Crystal; Symmetry; Method; Remark; Result; experimental value
CdAgNaS2; P2/m, #10; r²SCAN+rVV10; -; computed lowest direct bandgap 1.08 eV; -
AlAsO3; R-3, #148; HSE06 hybrid DFT; -; computed lowest direct bandgap 5.86 eV; -
HfK2O3; P6_3/mcm, #193; HSE06 hybrid DFT; -; computed lowest direct bandgap 5.77 eV; -
Cu2BeGeSe4; I-4; HSE06 hybrid DFT; -; "computed lowest direct bandgap 1.45 eV; computed Eg (with SOC) 1.31 eV"; -
Ca3Si8P14; P21/c; HSE06 hybrid DFT; -; computed lowest direct bandgap 1.94 eV; -
anti-K2NiF4-type Sr4P2O; -; HSE06 hybrid DFT; -; "computed lowest direct bandgap 1.98 eV; computed Eg (with SOC) 1.90 eV"; -
GeSeS; P2_1/c, #14; HSE06 hybrid DFT; -; computed lowest direct bandgap 3.07 eV; -
orthorhombic Ga2Se3; Imm2; r²SCAN+rVV10; -; computed lowest direct bandgap 1.20 eV; Ga2Se3 (α, sphalerite, F-43m): smallest direct gap = 2.1 eV
ZnIn2SnO6; R3; HSE06 hybrid DFT; -; computed lowest direct bandgap 3.05 eV; -
Ca3SiBr2; Immm; HSE06 hybrid DFT; -; computed lowest direct bandgap 0.86 eV; -
Al2CaAs2O7; R32, #155; HSE06 hybrid DFT; -; computed lowest direct bandgap 5.66 eV; -
WBa2O5; P1, #1; HSE06 hybrid DFT; -; "computed lowest direct bandgap 4.55 eV; volumetric mass density 5.70 g/cm³; decomposition energy ΔEd (compound minus competing phases) 84 meV per atom"; WBa2O5 (Pnma): band gap = 3.9 eV (powder, UV-vis diffuse reflectance)
CaSi7N10; Pc, #7; HSE06 hybrid DFT; -; computed lowest direct bandgap 5.23 eV; -
TbPO4; P2_1/c, #14; HSE06 hybrid DFT; 4f levels left out; computed lowest direct bandgap 7.80 eV; -
Al2SeS2; Cc; HSE06 hybrid DFT; -; computed lowest direct bandgap 3.24 eV; -
α-TeO2; P4_12_12, #92; HSE06 hybrid DFT; -; computed lowest direct bandgap 4.22 eV; smallest direct gap = 3.79 eV (alpha-TeO2 (paratellurite), powder, diffuse reflectance spectroscopy)
ilmenite-type SnCaO3; -; HSE06 hybrid DFT; -; "computed lowest direct bandgap 5.08 eV; computed Eg (with SOC) 4.80 eV"; band gap = 4.4 eV (powder, optical absorption)
Na2BaMgP2O8; P-3, #147; HSE06 hybrid DFT; -; computed lowest direct bandgap 7.37 eV; -
Re2VO9; Cmc2_1, #36; HSE06 hybrid DFT; -; computed lowest direct bandgap 3.22 eV; -
AgLi2F6; P4_2/mnm, #136; HSE06 hybrid DFT; -; "computed lowest direct bandgap 2.35 eV; volumetric mass density 3.78 g/cm³; decomposition energy ΔEd (compound minus competing phases) 50 meV per atom"; -
HfSr2S4; Pbca, #61; HSE06 hybrid DFT; -; computed lowest direct bandgap 2.41 eV; -
PaTlO3; Fd-3m, #227; HSE06 hybrid DFT; -; computed lowest direct bandgap 2.25 eV; -
Al2LiTe3I; Cm, #8; HSE06 hybrid DFT; -; computed lowest direct bandgap 2.69 eV; -
Ca2MgO3; P-3m1; HSE06 hybrid DFT; -; computed lowest direct bandgap 6.01 eV; -